Calculated properties

1. KAc2PaSe6 in No. 146: r2SCAN+rVV10 volume 34 Å³ per atom
2. K2NF7 in No. 2: r2SCAN volume 18 Å³ per atom
3. K2Na2US4 in No. 12: r2SCAN+rVV10 volume 29 Å³ per atom
4. ordered BaMg1.5Cd0.5 in No. 194: r2SCAN volume 32 Å³ per atom
5. TlPbInBr6 in No. 163: r2SCAN+rVV10 volume 36 Å³ per atom
6. C20H16N2O2 in No. 2: r2SCAN+rVV10 volume 9 Å³ per atom [lab value: volume = 9.71 Å³/atom (100 K, diffraction)]
7. Sc5Hf5Sn6 in No. 38: r2SCAN volume 22 Å³ per atom
8. LuThPt2 in No. 38: r2SCAN volume 23 Å³ per atom
9. NaPu5Br12 in No. 12: r2SCAN+rVV10 volume 34 Å³ per atom
10. Au5Zn2Ga2 in No. 12: r2SCAN volume 18 Å³ per atom
11. CuZrTiO5 in P212121: r2SCAN+U volume 11 Å³ per atom [lab value: volume = 11.01 Å³/atom (295 K, diffraction)]
12. Y2AgIn3 in No. 69: r2SCAN volume 24 Å³ per atom
13. NaBiMoReO8 in No. 82: r2SCAN+U volume 13 Å³ per atom
14. Ni6CuB2 in No. 71: r2SCAN volume 9 Å³ per atom
15. Ca2SbO2Se2 in No. 12: r2SCAN volume 20 Å³ per atom
16. RbCoPuS3 in No. 63: r2SCAN volume 25 Å³ per atom
17. Nb3RuB7 in No. 63: r2SCAN volume 9 Å³ per atom
18. Y2Ga4Al3 in Cmce: r2SCAN volume 19 Å³ per atom
19. C8H9N5O2S in No. 2: r2SCAN+rVV10 volume 10 Å³ per atom
20. BaAs2 in No. 14: r2SCAN+rVV10 volume 30 Å³ per atom [lab value: BaAs2 (Pc): volume = 28.99 Å³/atom (diffraction)]
21. Pd2ZrSn in P63/mmc: r2SCAN volume 19 Å³ per atom
22. CrSnTe3 in No. 148: r2SCAN+rVV10 volume 29 Å³ per atom
23. K3PaF8 in No. 139: r2SCAN volume 17 Å³ per atom
24. TlBiMnCl6 in P-31c: r2SCAN+U+rVV10 volume 30 Å³ per atom
25. Na2Mn(SO4)2·4H2O in P21/c: r2SCAN+U volume 10 Å³ per atom [lab value: volume = 10.22 Å³/atom (293 K, diffraction)]
26. RhVSe4 in No. 31: r2SCAN+rVV10 volume 20 Å³ per atom
27. Hf4Ni3Rh in No. 25: r2SCAN volume 16 Å³ per atom
28. TiCu2Zn3 in No. 194: r2SCAN volume 14 Å³ per atom
29. NaYSi2O6 in No. 14: r2SCAN volume 13 Å³ per atom
30. Np2Pt2In in No. 127: r2SCAN volume 23 Å³ per atom
31. Rb3HS in No. 2: r2SCAN+rVV10 volume 33 Å³ per atom
32. BaSc2Te4 in No. 62: r2SCAN+rVV10 volume 32 Å³ per atom